{"compound": "(101)-oriented Ge3Ti4W surface", "space_group": "I4/mcm, #140", "system": "film thickness 9.0 Å", "method": "r2SCAN+SOC", "work function [eV]": 3.95}
{"compound": "ordered Ba0.5Sr0.5", "system": "slab cut parallel to the (001) plane, ~10 Å thick, outermost Sr replaced by Ca", "method": "DFT-PBEsol", "work function [eV]": 2.49}
{"compound": "(110)-oriented Si4TiV surface", "space_group": "F222, #22", "system": "film thickness 8.1 Å", "method": "DFT-r2SCAN", "work function [eV]": 4.14}
{"compound": "(001)-oriented bcc tantalum metal surface", "system": "film thickness 14.8 Å", "method": "HSEsol", "work function [eV]": 3.80, "experimental value": "work function 4.15 eV (single crystal, (001) face)"}
{"compound": "(101)-oriented Au4PtY5 surface", "space_group": "P4/mmm, #123", "system": "film thickness 10.4 Å", "method": "DFT-HSE06", "work function [eV]": 3.53}
{"compound": "(100)-oriented NbScSi surface", "space_group": "P4/nmm, #129", "system": "film thickness 7.7 Å", "method": "DFT-PBEsol", "work function [eV]": 3.71}
{"compound": "(100)-oriented AuNb2 surface", "space_group": "P4/nmm, #129", "system": "film thickness 8.4 Å", "method": "DFT-PBEsol", "work function [eV]": 3.84}
{"compound": "(10-10)-oriented Ge2IrLa3Sn3 surface", "space_group": "P-62m, #189", "system": "film thickness 6.6 Å", "method": "mBEEF", "work function [eV]": 2.69}
{"compound": "(100)-oriented Ge3RhSr surface", "space_group": "I4mm, #107", "system": "film thickness 8.8 Å", "method": "HISS", "work function [eV]": 3.83}
{"compound": "BaCuBiAs", "space_group": "P4/nmm", "system": "(100) surface, 6.5 Å film", "method": "DFT-HSE06", "work function [eV]": 3.64}
{"compound": "Pd2SSeTe2", "system": "point defect Cl_Se in a sheet, sublattice concentration 1/4", "method": "rVV10", "remark": "doubtful", "work function [eV]": 6.16}
{"compound": "(100)-oriented MoTa surface", "space_group": "P4/nmm, #129", "system": "film thickness 8.0 Å", "method": "DFT-HSE06", "work function [eV]": 3.78}
{"compound": "Cu2S3Zr", "system": "point defect I_S (next to 2 Cu and 2 Zr) in a sheet, sublattice concentration 1/18", "method": "DFT-HSE06", "remark": "doubtful", "work function [eV]": 4.50}
{"compound": "Fe4MoTa", "system": "slab cut parallel to the (10-10) plane, ~8 Å thick, outermost Fe replaced by Co", "method": "DFT-r2SCAN", "remark": "doubtful", "work function [eV]": 4.39}
{"compound": "HfTi2C2N", "space_group": "P3m1", "system": "(11-20) surface, 6.2 Å film", "method": "DFT-r2SCAN", "work function [eV]": 3.30}
{"compound": "(001)-oriented AlFe2Pd8 surface", "space_group": "C2/m, #12", "system": "film thickness 11.6 Å", "method": "DFT-PBEsol", "work function [eV]": 4.59}
{"compound": "FeSi2", "space_group": "Fm-3m", "system": "(110) surface, 7.6 Å film", "method": "WC", "work function [eV]": 4.82, "experimental value": "FeSi2 (Cmce): work function 4.7 eV (film, ultraviolet photoelectron spectroscopy)"}
{"compound": "(100)-oriented Co2Ga2Sr surface", "space_group": "P4/nmm, #129", "system": "film thickness 8.3 Å", "method": "optB88-vdW", "work function [eV]": 3.31}
{"compound": "MoCr", "space_group": "Cmmm", "system": "(010) surface, 6.4 Å film", "method": "DFT-PBEsol", "remark": "doubtful", "work function [eV]": 4.78}
{"compound": "(10-11)-oriented Ni2Se3 surface", "space_group": "R-3c, #167", "system": "film thickness 10.0 Å", "method": "DFT-HSE06", "work function [eV]": 5.52}
{"compound": "(11-20)-oriented CMoTi surface", "space_group": "R3m, #160", "system": "film thickness 7.5 Å", "method": "DFT (LDA)", "work function [eV]": 3.64}
{"compound": "(010)-oriented La2Mg4PdPt surface", "space_group": "Amm2, #38", "system": "film thickness 8.5 Å", "method": "DFT-r2SCAN", "work function [eV]": 3.24}
{"compound": "(001)-oriented Co5MoTi6 surface", "space_group": "Immm, #71", "system": "film thickness 18.8 Å", "method": "DFT-PBEsol", "work function [eV]": 4.33}
{"compound": "Al2CoNi2", "system": "slab cut parallel to the (10-11) plane, slab thickness of about 9 Å, indexed in the ordered cell, Al atoms nearest the surface replaced with Si", "method": "DFT-r2SCAN", "remark": "doubtful", "work function [eV]": 4.52}
{"compound": "(110)-oriented half-Heusler AsIrZr surface", "system": "film thickness 12.9 Å", "method": "DFT-PBEsol", "work function [eV]": 3.90}
{"compound": "(100)-oriented AuLaN surface", "space_group": "P4/nmm, #129", "system": "film thickness 3.6 Å", "method": "DFT-HSE06", "work function [eV]": 2.11}
{"compound": "Co3PtRh", "system": "slab cut parallel to the (11-20) plane, ~8 Å thick, outermost Rh replaced by Ni", "method": "HISS", "work function [eV]": 4.33}
{"compound": "B2 ScPt", "space_group": "Pm-3m", "system": "(110) surface, 11.5 Å film", "method": "DFT-HSE06", "work function [eV]": 3.60}
{"compound": "AlCaGa2Mg", "system": "slab cut parallel to the (100) plane, ~11 Å thick, outermost Al replaced by Sn", "method": "DFT-r2SCAN", "work function [eV]": 4.01}
{"compound": "(100)-oriented alpha-IrV surface", "space_group": "Cmmm, #65", "system": "film thickness 11.5 Å", "method": "DFT-PBEsol", "work function [eV]": 4.68}
{"compound": "(110)-oriented N4Nb2TaTi surface", "space_group": "P4mm, #99", "system": "film thickness 4.3 Å", "method": "r2SCAN+D3(BJ)-ATM", "work function [eV]": 2.84}
{"compound": "(100)-oriented AlPt5Zn2 surface", "space_group": "Pbam, #55", "system": "film thickness 8.1 Å", "method": "DFT-PBEsol", "work function [eV]": 4.94}